| formula | space group | case | functional | result | experiment |
|---|---|---|---|---|---|
| EuSb2O4I | P4/mmm | - | PBEsol | polycrystalline shear wave velocity 2.421 km/s; Debye temperature from elastic constants 310.5 K | - |
| cubic mercury(II) telluride | F-43m | (001) in-plane biaxial strain of +2.4% | WC | theoretical energy band gap 0.00 eV | unstrained HgTe (F-43m): band gap 0 eV (a semimetal, at an unstated temperature) |